Computed values

With PBEsol, we obtain for the Ag₂NiSn(100) surface (space group P4/nmm, #129) (6.3 Å slab) (remark: doubtful) a density of states within about 0.2 eV of the Fermi level of 0.511 states/eV per atom. Calculations on ordered Mg₀.₅Zn₀.₅O (space group C2/m, #12) with HSE06+D3(BJ) yield a calculated widest gap near the Fermi level of 4.054 eV and a calculated gap between filled and empty levels of 4.054 eV. Experimentally, Mg0.5Zn0.5O (alloy, P63mc) has a band gap of 4.5 eV (film). Calculations on the VTaC₂(110) surface (space group P4/mmm, #123) (4.3 Å slab) with r2SCAN+SOC yield a calculated band gap of 0.0 eV. With HSE06@PBE, we obtain for SrHfCO (space group R3m) a calculated smallest direct gap of 1.869 eV. With PET-OMAD-S (machine-learned potential), we obtain for the ordered Mg₀.₇₅Zn₀.₂₅S(112̄0) surface (space group R3̄m, #166) (3.6 Å slab) a surface energy of 0.4 J/m². Calculations on a neutral Ta vacancy (11-fold site) in Ta5Ge3 (space group Fmmm) (32-atom cell, Ta-rich) with WC (remark: doubtful: it includes the strain energy of another functional's geometry) yield a formation energy of 2.4 eV. With PBE, we obtain for the fluorite cadmium fluoride(111) surface (space group Fm3̄m, #225) (9.5 Å slab) an electron affinity of 5.2 eV. As measured, CdF2 (fluorite, Fm-3m) has an electron affinity of 4 eV (single crystal, photoemission yield). Calculations on substitutional S on the N site (next to 2 Al and 4 Sc) in ordered Al₀.₂Sc₀.₈N (space group I4/m, #87) (sublattice concentration 1/15) with PBEsol yield a substitution energy of 1.1 eV. Calculations on a neutral O self-interstitial in wurtzite zinc oxide (space group P6₃mc, #186) (36-atom simulation cell, O-rich chemical potentials) with LDA (remark: doubtful: it includes the strain energy of another functional's geometry) yield a formation energy of 0.8 eV. Calculations on the (100) surface of Ta2VC3 (space group Immm) (9.2 Å film) with r²SCAN yield a density of states within about 0.2 eV of the Fermi level of 0.397 states/eV per atom. Calculations on the pseudobrookite-type magnesium dititanate(010) surface (9.8 Å slab) with HSE06 yield an electron affinity of 4.6 eV. With HSE06@PBE, we obtain for In₃GaAl₂N₆ (space group P3m1, #156) a calculated widest gap near the Fermi level of 1.512 eV and a calculated gap between filled and empty levels of 1.512 eV. With GLLB-SC, we obtain for FeC₂N₂Te₂ (space group C2/m, #12) (remark: doubtful) a mean electron effective mass of 0.58 electron masses. With PET-OMat-S (machine-learned potential), we obtain for Re₂Mo₂S₅Se₃ (space group Pm, #6) (remark: doubtful: it includes the strain energy of another functional's geometry) an energy of mixing from Mo4S5Se3 and Re4S5Se3 in the Pm structure of 5.279 meV/atom. With MS2, we obtain for a neutral Si-on-N antisite defect (next to 3 Si) in ordered Ge₁.₅Si₁.₅N₄ (space group P6̄, #174) (28-site supercell) (remark: doubtful) a net spin moment of the cell of 0.500 μB and a largest spin moment on one atom of 0.128 μB. Calculations on the defect stannite zinc thiogallate(101) surface (9.3 Å slab) with r²SCAN (remark: doubtful: it includes the strain energy of another functional's geometry) yield a surface energy of 0.6 J/m².